With r2SCAN, we obtain for Pd3Zn (space group Pm-3m, #221) a cell parameter a of 3.872 angstrom, a calculated density of 11.00 g/cm^3, an average nearest-neighbour interatomic distance of 2.738 angstrom, a minimum first-shell coordination distance d_min of Zn of 2.738 angstrom and a maximum first-shell Zn–neighbour separation r_max of 2.738 angstrom. Calculations on Sn5S2Te3 (space group Cm, #8) (-2% biaxial strain in the (001) plane) with PBEsol yield a cell parameter a of 7.300 angstrom, a lattice parameter b of 4.215 angstrom, a unit-cell edge length c of 17.93 angstrom, a calculated density of 6.321 g/cm^3, an average nearest-neighbour interatomic distance of 2.970 angstrom and a minimum first-shell coordination distance d_min of S of 2.879 angstrom. Calculations on CsRbAgSb (space group Ama2, #40) (+1.5% biaxial strain in the (001) plane) with r2SCAN yield a cell parameter a of 6.822 angstrom, a lattice parameter b of 8.613 angstrom, a unit-cell edge length c of 11.27 angstrom, a calculated density of 4.492 g/cm^3, an average nearest-neighbour interatomic distance of 3.246 angstrom and a minimum first-shell coordination distance d_min of Ag of 2.708 angstrom. With r2SCAN, we obtain for KNaBa2Br6 (space group R3, #146) (-1.5% biaxial strain in the (0001) plane) a cell parameter a of 7.934 angstrom, a unit-cell edge length c of 21.55 angstrom, a calculated density of 3.461 g/cm^3, an average nearest-neighbour interatomic distance of 3.061 angstrom, a minimum first-shell coordination distance d_min of Ba of 3.182 angstrom and a maximum first-shell Ba–neighbour separation r_max of 3.262 angstrom. Calculations on Be2SSe (space group P-4m2, #115) (-1.6% uniaxial strain along [110]) with r2SCAN yield a cell parameter a of 3.531 angstrom, a unit-cell edge length c of 5.041 angstrom, a calculated density of 3.411 g/cm^3, an average nearest-neighbour interatomic distance of 2.150 angstrom, a minimum first-shell coordination distance d_min of Be of 2.131 angstrom and a maximum first-shell Be–neighbour separation r_max of 2.209 angstrom. With r2SCAN, we obtain for GaAl2N3 (space group I4/mmm, #139) a cell parameter a of 2.900 angstrom, a unit-cell edge length c of 12.32 angstrom, a calculated density of 5.310 g/cm^3, an average nearest-neighbour interatomic distance of 2.021 angstrom, a minimum first-shell coordination distance d_min of N of 2.006 angstrom and a maximum first-shell N–neighbour separation r_max of 2.088 angstrom. With PBEsol, we obtain for Ba3Y4O9 (space group R3) a cell parameter a of 6.046 angstrom, a unit-cell edge length c of 25.28 angstrom, a calculated density of 5.674 g/cm^3 and an average nearest-neighbour interatomic distance of 2.293 angstrom. In the lab, it shows a = 6.11, c = 25.187 Å (293 K, X-ray and neutron powder diffraction). With HSE06, we obtain for SrPb2Te3 (space group Immm) a cell parameter a of 4.657 angstrom, a lattice parameter b of 6.571 angstrom, a unit-cell edge length c of 14.01 angstrom, a calculated density of 6.856 g/cm^3, an average nearest-neighbour interatomic distance of 3.270 angstrom and a mean Sr–neighbor distance (6 nearest neighbors) of 3.320 angstrom. Calculations on Ba2SrSb2 (space group P-3m1) with PBEsol yield a cell parameter a of 5.730 angstrom, a unit-cell edge length c of 7.233 angstrom, a calculated density of 4.892 g/cm^3 and an average nearest-neighbour interatomic distance of 3.433 angstrom. Calculations on BaSrMgMoO6 (space group F-43m, #216) with r2SCAN yield a cell parameter a of 8.002 angstrom, a calculated density of 5.719 g/cm^3, an average nearest-neighbour interatomic distance of 2.118 angstrom, a minimum first-shell coordination distance d_min of Mo of 1.920 angstrom and a maximum first-shell Mo–neighbour separation r_max of 1.920 angstrom. With r2SCAN, we obtain for PdCu4Sb (space group F-43m, #216) (at 4 GPa) a cell parameter a of 6.854 angstrom, a calculated density of 9.949 g/cm^3, an average nearest-neighbour interatomic distance of 2.556 angstrom, a minimum first-shell coordination distance d_min of Cu of 2.414 angstrom, a maximum first-shell Cu–neighbour separation r_max of 2.433 angstrom and a (V − V0)/V0 of -2.668 %. With r2SCAN, we obtain for In5P3AsSb (space group Cm) a cell parameter a of 14.23 angstrom, a lattice parameter b of 4.295 angstrom, a unit-cell edge length c of 10.53 angstrom, a calculated density of 5.125 g/cm^3, an average nearest-neighbour interatomic distance of 2.596 angstrom and an angle β between the conventional lattice vectors a and c of 119.5 °. With PBEsol, we obtain for BaPd2Zn2 (space group Fmmm, #69) (remark: doubtful: the k-mesh, or the interpolation on it, may be too coarse) a cell parameter a of 6.116 angstrom and a lattice parameter b of 6.158 angstrom. With HSE06, we obtain for BaSrAl4S4Se4 (space group C222, #21) (at 4 GPa) a cell parameter a of 5.983 angstrom, a lattice parameter b of 10.60 angstrom, a unit-cell edge length c of 10.62 angstrom, a calculated density of 3.830 g/cm^3 and an average nearest-neighbour interatomic distance of 2.397 angstrom. Calculations on ZrTaSnSe6 (space group P3m1, #156) with r²SCAN+D3(BJ) yield a cell parameter a of 3.701 angstrom, a unit-cell edge length c of 18.61 angstrom, a calculated density of 6.503 g/cm^3 and an average nearest-neighbour interatomic distance of 2.661 angstrom. With r²SCAN+rVV10, we obtain for Sn2HfSiO6 (space group R3, #146) (-3% biaxial strain in the (0001) plane) a cell parameter a of 4.913 angstrom, a unit-cell edge length c of 20.98 angstrom, a calculated density of 6.133 g/cm^3, an average nearest-neighbour interatomic distance of 1.876 angstrom, a minimum first-shell coordination distance d_min of Sn of 2.110 angstrom and a maximum first-shell Sn–neighbour separation r_max of 2.115 angstrom.